Calculated properties

We ran DFT-PBEsol on BeZnS2 (space group Pna21) and found that its volume is 16.5 Å³/atom.

When K2NaCuF6 (potassium sodium copper fluoride) (space group Fm-3m) is calculated with DFT-HSE06, the calculated widest gap near the Fermi level is 4.815 eV, the calculated gap between filled and empty levels is 3.917 eV and the largest spin moment on one atom is 1.217 μB.

When ZnV2O4 (I41/amd) is measured, the ordered moment is 0.65 μB (for V, 1.8 K, neutron powder diffraction). We ran DFT-HSE06 on ZnV2O4 (zinc vanadium oxide) (space group I41/amd) and found that its density of states within about 0.4 eV of the Fermi level is 0.001 states/eV per atom and its largest spin moment on one atom is 1.620 μB.

We ran DFT-r2SCAN on a neutral Au vacancy in Pt5AuZn2 (space group Pbam) (32-atom cell) and found that its mean outward shift of the defect site's first shell of neighbours is -0.085 Å and its largest shift of a host atom is 0.126 Å.

When Mo2RhCo intermetallic (space group Pmmm) is calculated with DFT-r2SCAN, the volume is 13.6 Å³/atom.

When N substituting for S in Y2TeS (space group P63/mmc) (1 in 8) is calculated with WC (remark: doubtful: it includes the strain energy of another functional's geometry), the substitution energy is 1.01 eV.

When Li2H6S3O (space group Cm) is calculated with PBEsol+D3, the mean electron mass is 0.58 m_e.

We ran DFT-HSE06 on Fe_{Rh} in ScHfRhZn intermetallic (space group F-43m) (1 out of 8) (remark: doubtful: it includes the strain energy of another functional's geometry) and found that its substitution energy is 2.81 eV.

When S substituting for O (site 4 of 8) in Mg3Cd2Zn3O8 (space group Cm) (1 in 16) is calculated with M05-2X, the calculated widest gap near the Fermi level is 5.225 eV and the calculated gap between filled and empty levels is 5.225 eV.

When a thin film exposing the (001) face of Sc2GaSn3 intermetallic (thickness t ≈ 8 Å (ordered-cell indices), Ge substitution at the outermost Sn sites) is calculated with DFT-HSE06, the work function is 4.06 eV.

We ran DFT-PBEsol on the (001) surface of Hf2CuSi4 (hafnium copper silicide) (space group Cmcm) (film thickness 3.6 Å) and found that its mean distance to the nearest neighbour is 2.416 Å, its distance between the film's outermost nuclei is 2.650 Å and its shortest distance between two atoms is 2.219 Å.

We ran DFT-PBEsol on ZrTi3C2S2 (11-20) (space group P3m1) (film thickness 4.8 Å) and found that its surface energy is 2.43 J/m2.

When CdIn2SnP4 (cadmium indium tin phosphide) (space group I-42m) is calculated with DFT-r2SCAN, the hole mass (harmonic mean over directions) is 0.170 m_e, the shear modulus (Hill average) is 33.23 GPa, the Young's modulus (Hill average) is 85.50 GPa, the elastic constant C11 is 95.63 GPa, the elastic constant C12 is 52.12 GPa and the elastic constant C13 is 52.74 GPa.

We ran r2SCAN+D3(BJ) on O_{i}⁰ in PtSTe (space group C2/m) (36-atom cell, μi = μi(pure element)) and found that its defect formation energy is -0.79 eV.

We ran N12 on a nanosheet of In4Se3S (space group Pm) (1-layer slab) (remark: doubtful: it includes the strain energy of another functional's geometry) and found that its energy of formation is -0.45 eV/atom.

When orthorhombic beryllium silicon nitride (100) (film thickness 5.0 Å) is calculated with DFT-r2SCAN, the ionization energy is 5.91 eV.

When V_{Si}⁰ in MgNiSi (magnesium nickel silicide) (space group I4/mmm) (30-atom cell, μi = μi(pure element)) is calculated with SevenNet-l3i5 (machine-learned potential), the defect formation energy is 1.58 eV.

We ran r2SCAN+SOC on CaYSn2 (space group P4/mmm) and found that its energy of formation is -0.71 eV/atom.

We ran DFT-HSE06 on RaAgPoF (101) (space group P4/nmm) (film thickness 8.4 Å) and found that its electron affinity is 1.92 eV.

When V_{Ge}⁰ in Mn2CuGe (manganese copper germanide) (space group P4/mmm) (32-atom cell, μi = μi(pure element)) is calculated with DFT-r2SCAN, the defect formation energy is 2.03 eV.

When a neutral Te vacancy (site 3 of 3) in MgCd3SeTe3 (space group R3m) (32-atom cell, from the pure elements) is calculated with DFT-HSE06 (remark: doubtful: it includes the strain energy of another functional's geometry), the defect formation energy is 3.03 eV.

We ran DFT-r2SCAN on Tl4NiPtBr8 (thallium nickel platinum bromide) (space group I4/mmm) (remark: doubtful) and found that its hole mass (harmonic mean over directions) is 7.586 m_e.

We ran DFT-PBEsol on the (100) surface of IrIn3 intermetallic (space group Pnma) (film thickness 11.2 Å) and found that its work function is 4.37 eV.

We ran DFT-HSE06 on CrTi2MoN4 (chromium titanium molybdenum nitride) (space group P3m1) and found that its calculated band gap is 0.00 eV.

We ran DFT-r2SCAN on VW2GeSi5 (100) (space group Fmm2) (film thickness 9.0 Å) and found that its surface energy is 2.27 J/m2.

We ran WC on S_{N} (next to 3 Nb, 1 Ta and 2 Zr) in Zr4TaNb3N8 (zirconium tantalum niobium nitride) (space group Amm2) (1 out of 16) and found that its density of states within about 0.4 eV of the Fermi level is 0.404 states/eV per atom.

We ran SOGGA on a thin film exposing the (10-10) face of Cu5Al intermetallic (film thickness ca. 8 Å, Miller–Bravais indices {11-20} in the hexagonal parent, Ag substitution at the outermost Cu positions) and found that its work function is 4.22 eV.

We ran DFT-PBEsol on Sn substituting for Nb (3-fold site) in Nb2CuCS2 (space group P3m1) (1 in 8) and found that its substitution energy is 4.93 eV.

When LaNi2SbN (100) (space group Cmcm) (film thickness 5.6 Å) is calculated with DFT-PBEsol, the surface energy is 1.48 J/m2.

When Te_{Se} in Ti3NSe (space group Cmcm) (1 out of 6) is calculated with DFT (LDA), the density of states within about 0.4 eV of the Fermi level is 0.660 states/eV per atom.

When a neutral Mo vacancy in MoPt6Pd (space group P4/mmm) (32-atom cell, from the pure elements) is calculated with MS-PBEl (remark: doubtful: it includes the strain energy of another functional's geometry), the defect formation energy is 1.92 eV.

When Sb_{S} (next to 1 Mg and 3 Zn) in MgZn2S3 (magnesium zinc sulfide) (space group Pmn21) (1 out of 12) is calculated with DFT (LDA) (remark: doubtful), the net spin moment of the cell is 0.328 μB and the largest spin moment on one atom is 0.148 μB.